Simulation summary

ZrTiSi2 (P21/m) (2 + 2 superlattice) was studied in DFT-r2SCAN (remark: doubtful: the average over energy may be far from the value at the Fermi level itself, and can even change the other way), where its DOS near EF (about ±0.4 eV) equals 0.328 states/eV per atom.
Within AM05, Pd3CoS2Te2 (P3m1) (remark: doubtful: the average over energy may be far from the value at the Fermi level itself, and can even change the other way) is found to have a DOS near EF (about ±0.4 eV) of 0.661 states/eV per atom.
Zn2C2Co3Ni3 (R-3m) (superlattice period 1 + 1) was studied in DFT-PBE, where its DOS near EF (about ±0.4 eV) equals 0.777 states/eV per atom.
Within DFT-PBEsol, ordered Ba0.5Sr0.5PtAs (P-3m1) is found to have a DOS near EF (about ±0.4 eV) of 0.553 states/eV per atom.
Within rev-vdW-DF2, PdBrCl (R3m) (superlattice period 1 + 1) (remark: doubtful) is found to have a DOS near EF (about ±0.4 eV) of 1.422 states/eV per atom.
Within rSCAN, PdNiPt2Si2 (P-4m2) (superlattice period 1 + 1) is found to have a DOS near EF (about ±0.4 eV) of 0.410 states/eV per atom.
Within PBE+D3, LaCa (P4/nmm) (superlattice period 2 + 2) is found to have a DOS near EF (about ±0.4 eV) of 1.351 states/eV per atom.
Within DFT-PBEsol, CuPtCoTi (Pmmm) is found to have a DOS near EF (about ±0.4 eV) of 0.343 states/eV per atom.
Within DFT-PBE, MnFe2Ni (Pmmm) (remark: doubtful) is found to have a DOS near EF (about ±0.4 eV) of 1.061 states/eV per atom.
Within DFT-PBEsol, PtPdTe2 (P21/m) is found to have a DOS near EF (about ±0.4 eV) of 0.486 states/eV per atom.
AgAuTl2O4 (P-6m2) was studied in BLYP (remark: doubtful), where its DOS near EF (about ±0.4 eV) equals 0.156 states/eV per atom.
W3Re (P42/mmc) was studied in DFT-PBE, where its DOS near EF (about ±0.4 eV) equals 0.700 states/eV per atom.
Within DFT-PBEsol, Pd3Au2 (Immm) (remark: doubtful) is found to have a DOS near EF (about ±0.4 eV) of 0.925 states/eV per atom.
Within DFT-PBEsol, InGaSbBi (R3m) (superlattice period 1 + 1) is found to have a DOS near EF (about ±0.4 eV) of 0.133 states/eV per atom and a maximum phonon frequency at Γ (simulation cell) of 187.6 cm⁻¹.
gamma-AlTi (superlattice period 1 + 1) was studied in vdW-DF-cx, where its DOS near EF (about ±0.4 eV) equals 0.864 states/eV per atom, its free-carrier plasma energy averaged over all directions equals 4.932 eV, its ωp (basal plane) equals 5.109 eV, its Drude ħω_p (c-axis component) equals 4.559 eV, its direction-averaged ρλ equals 8.736 10⁻¹⁶ Ω m² and its product of resistivity and electron mean free path in the ab plane equals 8.115 10⁻¹⁶ Ω m².
Ni2PtPdCo2Fe2 (Pmmm) (superlattice period 1 + 1) was studied in revTPSS, where its DOS near EF (about ±0.4 eV) equals 0.656 states/eV per atom, its electron spin polarization in an energy window around EF equals -45.67 % and its largest on-site spin moment equals 2.913 μ_B.
Within DFT-PBE, HgInNaSr (P4/nmm) (superlattice period 1 + 1) is found to have a DOS near EF (about ±0.4 eV) of 0.651 states/eV per atom.
Within DFT-PBE, ZrN (P63/mmc) is found to have a DOS near EF (about ±0.4 eV) of 0.299 states/eV per atom.
Ni (Fm-3m) was studied in rSCAN, where its DOS near EF (about ±0.4 eV) equals 1.256 states/eV per atom, its electron spin polarization in an energy window around EF equals -76.29 %, its largest on-site spin moment equals 0.743 μ_B, its free-carrier plasma energy averaged over all directions equals 7.573 eV and its direction-averaged ρλ equals 4.540 10⁻¹⁶ Ω m². When it is measured, the ordered moment is 0.6 μB (fcc, for Ni, 0 K, neutron diffraction) and the plasma energy is 4.88 eV (Drude fit by eye to infrared optical constants). When Ni (Fm-3m) is measured, the product of resistivity and mean free path is 18.3 10⁻¹⁶ Ω m² (film, 295 K, by Fuchs' model, Fuchs-Sondheimer fit of resistivity against thickness).
Within DFT-r2SCAN, Co3Mn (Pm-3m) (remark: doubtful) is found to have a DOS near EF (about ±0.4 eV) of 1.743 states/eV per atom.
Within optB88-vdW, Sr2N (R-3m) is found to have a DOS near EF (about ±0.4 eV) of 0.346 states/eV per atom.
Pt2CuAl (P4/mmm) was studied in DFT (LDA), where its DOS near EF (about ±0.4 eV) equals 0.199 states/eV per atom.
ordered Mo0.5W0.5GeSi (Cmm2) (superlattice period 2 + 2) was studied in DFT-PBE, where its DOS near EF (about ±0.4 eV) equals 0.201 states/eV per atom.
Within PW91, CdZnAgAuMg2 (P3m1) (superlattice period 2 + 2) is found to have a DOS near EF (about ±0.4 eV) of 0.274 states/eV per atom.